When LuAg2 (I4/mmm, No. 139) is calculated with rVV10, the formation energy per atom is -0.33 eV atom⁻¹.

When MnI2 (P-3m1) is calculated with DFT (r2SCAN), the formation energy per atom is -0.83 eV atom⁻¹. Measurements on it find a formation enthalpy of -0.853 eV/atom (298 K).

When 6H-perovskite Ba3ZnSb2O9 is calculated with r²SCANh, the formation energy per atom is -2.33 eV atom⁻¹.

When β-disodium disulfide is calculated with SCAN, the formation energy per atom is -1.02 eV atom⁻¹. When it is measured, the formation enthalpy is -398 kJ/mol, or -1.03 eV/atom (powder, 298.15 K, experimental value quoted from the National Bureau of Standards tables).

We ran hybrid DFT (HSE06) on melilite-type Sr2CdGe2OS6 and found that its formation energy per atom is -1.35 eV atom⁻¹.

We ran DFT (r2SCAN) on sodium manganese trifluoride (Pnma, No. 62) and found that its formation energy per atom is -2.94 eV atom⁻¹.

We ran vdW-DF2 on orthorhombic iron disilicide and found that its formation energy per atom is -0.08 eV atom⁻¹. Measurements on FeSi2 (Cmce) find a formation enthalpy of -81.6 kJ/mol, or -0.282 eV/atom (298 K).

When tetragonal zircon BVO is calculated with r²SCAN0, the formation energy per atom is -2.08 eV atom⁻¹.

When tetragonal cerium dicarbide is calculated with DFT (PBE), the formation energy per atom is -0.16 eV atom⁻¹. As measured, CeC2 (I4/mmm) has a formation enthalpy of -97.1 kJ/mol (tetragonal, 298 K).

We ran AM05 on AuCu3-type uranium trialuminide and found that its formation energy per atom is -0.04 eV atom⁻¹. Experiment gives UAl3 (Pm-3m) a formation enthalpy of -27.3 kcal/mol (298 K).

When cuprous fluoride (F-43m, No. 216) is calculated with DFT (LDA), the formation energy per atom is -0.82 eV atom⁻¹.

When Sc3CrO6 (R-3) is calculated with BEEF-vdW, the formation energy per atom is -3.20 eV atom⁻¹.

When Heusler Ni2VGa is calculated with PET-OMATPES (a learned potential that was trained on r²SCAN), at its own relaxed structure and not DFT's, the formation energy per atom is -0.29 eV atom⁻¹.

When BaMn2Sb2 (I4/mmm, No. 139) is calculated with DFT (r2SCAN), the formation energy per atom is -0.75 eV atom⁻¹.

When B2 ScAl is calculated with B3LYP, the formation energy per atom is -0.51 eV atom⁻¹.

We ran LAK on MnV2O4 (Fd-3m, No. 227) and found that its formation energy per atom is -2.58 eV atom⁻¹.

We ran DFT (PBEsol) on antifluorite Li2S (Fm-3m) and found that its formation energy per atom is -1.36 eV atom⁻¹. Experimentally, it has a formation enthalpy of -441.4 kJ/mol, or -1.525 eV/atom (298.15 K).

We ran PBE0 on CsDyZnTe3 (Cmcm, No. 63) and found that its formation energy per atom is -1.32 eV atom⁻¹.

When eta-TiNi3 (P63/mmc) is calculated with DFT (r2SCAN), the formation energy per atom is -0.46 eV atom⁻¹. Experiment gives it a formation enthalpy of -169 kJ/mol, or -0.437 eV per atom (by direct synthesis calorimetry).

When K2WO4 (C2/m) is calculated with optB88-vdW, the formation energy per atom is -2.44 eV atom⁻¹. Experiment gives it a formation enthalpy of -1510.3 kJ/mol.

When vulcanite CuTe (Pmmn) is calculated with r²SCAN+D4, the formation energy per atom is -0.06 eV atom⁻¹. Measurements on CuTe (Pmmn) find a formation enthalpy of -23.6 kJ/mol (powder, 298 K, emf).

We ran BLYP on NaCl-type terbium mononitride and found that its formation energy per atom is -1.64 eV atom⁻¹. Measurements on it find a formation enthalpy of -350 kJ/mol (powder, 298 K, oxide melt solution calorimetry).

When Ta2AlC MAX phase (P63/mmc) is calculated with PBE0, the formation energy per atom is -0.67 eV atom⁻¹.

When chalcopyrite cadmium tin phosphide is calculated with vdW-DF3-opt2, the formation energy per atom is -0.09 eV atom⁻¹. As measured, it has a formation enthalpy of -89.8 kJ/mol.